Calculated properties

Ti3Nb2Al2C3 (R-3m, no. 166) by HSE06 hybrid DFT → density of states within about 0.4 eV of the Fermi level 0.261 states/eV per atom
YPt4Ge(001) (Pmma, no. 51), 20.5 Å thick layer by HSE06 hybrid DFT → density of states within about 0.2 eV of the Fermi level 0.259 states/eV per atom
θ-alumina by r2SCAN meta-GGA → lattice constant a 11.79 Å, lattice constant b 2.909 Å, lattice constant c 5.619 Å, density 3.621 g/cm³, mean distance to the nearest neighbour 1.785 Å, β of the conventional cell 104.1 °; vs observed: a = 11.854, b = 2.904, c = 5.622 Å (neutron powder diffraction, on the paper's own axes), density 3600 kg/m³ (θ, approximate value)
Y5PdAl4(110) (P4/mmm, no. 123), 10.0 Å thick layer by r2SCAN meta-GGA → work function 3.34 eV
Cs2SnCl2I2 (I4/mmm) by HSE06 hybrid DFT → volume 43.9 Å³/atom
Ti3Nb2C4 (C2/m), (001) surface, 19.6 Å film by HISS → work function 3.38 eV
Au5In (R32) by SevenNet-l3i5 (machine-learned potential) → formation energy -0.09 eV/atom
SrPb2F6(100) (Immm, no. 71), 8.3 Å thick layer by HSE06 hybrid DFT → mean distance to the nearest neighbour 2.362 Å, distance between the film's outermost nuclei 6.171 Å, shortest distance between two atoms 2.310 Å
In3Al2GaAs3Sb3 (P31m, no. 157) by DFT (PBEsol) → volume 28.6 Å³/atom
Ti3NbSi2 (Fmm2) by mBEEF → volume 15.4 Å³/atom
Sc4Ga2AlBN8 (P1) by LAK (remark: doubtful: it includes the strain energy of another functional's geometry) → formation energy -1.20 eV/atom
BaPt4In6 (P-6m2, no. 187), neutral antisite In on the Pt sublattice (8-fold site), 33-atom simulation cell by DFT (PBEsol) → density of states within about 0.4 eV of the Fermi level 0.353 states/eV per atom
Al2MnWO8 (Cmmm, no. 65) by r2SCAN+rVV10 (remark: doubtful) → hole mass (harmonic mean over directions) 2.150 m_e
K2TeBr4I2 (I4/m, no. 87), neutral antisite I on the Te sublattice, 36-atom simulation cell by HLE16 → net spin moment of the cell 1.007 μB, largest spin moment on one atom 0.268 μB
Hf2CuGa2(100) (P4/mbm, no. 127), 12.7 Å thick layer by r2SCAN meta-GGA → surface energy 2.03 J/m2
CsY2TlSe4(11-20) (P-6m2, no. 187), 4.1 Å thick layer by HSEsol → calculated smallest direct gap 3.248 eV